Benchmark for UAuSb2 (P4/nmm)

Lattice constant a. Experiment gives 4.375 Å. Calculations give 4.346 Å with PBEsol.

Lattice constant c. Measurements give 9.831 Å. Calculations give 9.644 Å with PBEsol.

Net moment. In the lab it is 0.2 μB (saturation moment per atom, 1.9 K, spontaneous magnetization). Calculations give 0 μB/atom with rVV10, 0 μB/atom with r2SCAN, 0 μB/atom with HSE06, 0 μB/atom with SOGGA, 0 μB/atom with r2SCAN+SOC, 0 μB/atom with PBEsol and 0 μB/atom with HSEsol.